Task: estimate the MACE-MPA-0 (machine-learned potential) result for ordered Mg0.5Zn0.5O (Cm).
Answer: mean atomic volume 12.3 Å³/atom

Task: estimate the GGA-PBEsol result for ordered Ti0.5Zr0.5C (P4/mmm).
Answer: DOS within ~0.2 eV of E_F 0.158 states/eV per atom

Q: What does GGA-PBE give for Cu3Al5 (Pm) (+2% uniaxial strain along [100], other dimensions held)?
A: The DOS within ~0.2 eV of E_F is 0.315 states/eV per atom and the uniaxial stress σ (positive in tension) is 3.115 GPa.

Q: What does r²SCAN give for SrMgFeH6 (F-43m)?
A: The computed electronic band gap is 2.11 eV.

Q: What does GGA-PBE give for ordered Ge0.5Si2.5N4 (R-3m) (+0.8% biaxial strain in the (0001) plane)?
A: The energy difference ΔE with respect to the unstrained lattice is 2.403 meV/atom and the mean in-plane stress (negative in compression) is 5.687 GPa.

Task: estimate the optB88-vdW result for HfZrTiTe6 (P3m1) (-1.5% biaxial strain in the (0001) plane).
Answer: mean atomic volume 30.0 Å³/atom

Task: estimate the optB86b-vdW result for SiAl7 (P4/mmm).
Answer: mean atomic volume 16.2 Å³/atom

Task: estimate the PET-OMat-S (machine-learned potential) result for Pb4C3Ge (P-4m2).
Answer: mean atomic volume 22.4 Å³/atom

Q: What does SevenNet-l3i5 (machine-learned potential) give for pyrite IrO2?
A: The bulk modulus is 291 GPa.

Task: estimate the PBE+D3(BJ) result for Ti2Sn2S7Se (P3m1) (-1.2% uniaxial strain along [1-100]).
Answer: mean atomic volume 20.8 Å³/atom

Task: estimate the PET-OMat-S (machine-learned potential) result for CoPt3Ni2 (P2/m) (remark: without LO-TO splitting).
Answer: maximum zone-center phonon frequency (no LO-TO splitting) 237 cm-1

Task: estimate the GGA-PBE result for W2CoAl5 (P4/mmm) (+0.5% uniaxial strain along [100]).
Answer: DOS within ~0.2 eV of E_F 0.408 states/eV per atom, spin polarization ratio near the Fermi energy -55.55 % and maximum local spin moment 1.304 μB

Q: What does B3LYP give for ordered PbZr0.5Ti0.5O3 (P4mm)?
A: The computed minimum vertical band gap is 4.446 eV.

Task: estimate the PBE+D3(BJ) result for In2Te3 (Imm2) (+1% uniaxial strain along [001]).
Answer: energy difference ΔE with respect to the unstrained lattice 0.256 meV/atom and uniaxial stress σ (positive in tension) 0.232 GPa

Task: estimate the LDA result for NbMoSe4 (Cm).
Answer: DOS within ~0.2 eV of E_F 0.567 states/eV per atom

Q: What does MACE-MPA-0 (machine-learned potential) give for LaScO3 (R3c)?
A: The mean atomic volume is 13.6 Å³/atom.
Experiment gives LaScO3 (Pnma) a volume of 13.31 Å³/atom (diffraction).

Task: estimate the PBE0@PBE result for zircon-type ZrSiO4 (+1.5% uniaxial strain along [001], other dimensions held).
Answer: computed electronic band gap 7.56 eV
In experiments on unstrained ZrSiO4 (body-centred tetragonal, I41/amd), the band gap is 6.5 eV (approximate experimental value).

Task: estimate the PET-MAD-S 1.6 (machine-learned potential) result for Tl2CdSnTe4 (I-42m).
Answer: mean atomic volume 33.9 Å³/atom
In the lab, it shows a volume of 32.02 Å³/atom (175 K, diffraction).

Q: What does r²SCAN+rVV10 give for cubic PdSe2 (+3% biaxial strain in the (010) plane, other dimensions held)?
A: The ⟨d_NN⟩ is 2.473 Å, the shortest Se nearest-neighbour distance is 2.404 Å and the longest center-to-vertex distance in the Se coordination polyhedron is 2.690 Å.

Q: What does rev-vdW-DF2 give for MoPtSeTe3 (P3m1)?
A: The mean atomic volume is 24.3 Å³/atom.

Task: estimate the GGA-PBE result for Fe5Co4Pd (P4/mmm) (-2% biaxial strain in the (001) plane).
Answer: mean atomic volume 11.8 Å³/atom

Task: estimate the PBE+D3(BJ) result for 1T-HfS2.
Answer: Voigt–Reuss–Hill shear modulus 28.75 GPa, Young's modulus E in the Hill approximation 69.62 GPa, C11 146.5 GPa, C12 27.15 GPa and C13 8.37 GPa

Task: estimate the MACE-MPA-0 (machine-learned potential) result for Ba2RuSnO6 (P4/mmm).
Answer: bulk modulus 142 GPa

Q: What does PET-MAD-S 1.6 (machine-learned potential) give for YSc4N5 (I4/m) (+1% biaxial strain in the (110) plane) (remark: without LO-TO splitting)?
A: The maximum zone-center phonon frequency (no LO-TO splitting) is 563 cm-1.

Q: What does HSE06+D3(BJ)-ATM give for SnO2 (P6222)?
A: The computed electronic band gap is 3.73 eV.
Measurements on SnO2 (rutile, P42/mnm) find a band gap of 3.62 eV (298 K).

Task: estimate the PET-MAD-S 1.6 (machine-learned potential) result for LuYOsAu (F-43m).
Answer: longitudinal sound speed in the polycrystalline material 3.460 km/s, speed of sound (shear waves, polycrystal) 1.675 km/s and Debye characteristic temperature from elastic data 204.5 K

Task: estimate the MACE-MPA-0 (machine-learned potential) result for HgSTe4 (Pmmn).
Answer: softest optical mode frequency at q = 0 (negative if unstable) -31.26 cm-1

Q: What does GGA-PBEsol give for rhombohedral Sb (R-3m) (-2% uniaxial strain along [11-20])?
A: The energy difference ΔE with respect to the unstrained lattice is 1.943 meV/atom and the uniaxial stress σ (positive in tension) is -1.089 GPa.

Q: What does GGA-PBEsol give for IrCu (R-3m) (started as CuPt type)?
A: The ΔH_f is 0.11 eV per atom.

Task: estimate the GGA-PBE result for L12 Ni3Mn.
Answer: total magnetic moment per atom 1.22 μB/atom
Measurements on it find a saturation moment per atom of 1.02 μB (Cu3Au type (L1_2)).

Q: What does r²SCAN+rVV10 give for NbSbBr (P3m1) (+1% biaxial strain in the (0001) plane)?
A: The computed electronic band gap is 0.00 eV.

Q: What does GGA-PBEsol give for Li2W2O7 (P-1) (+1% biaxial strain in the (001) plane)?
A: The mean atomic volume is 12.5 Å³/atom.
In experiments on unstrained Li2W2O7 (P-1), the volume is 12.26 Å³/atom (diffraction).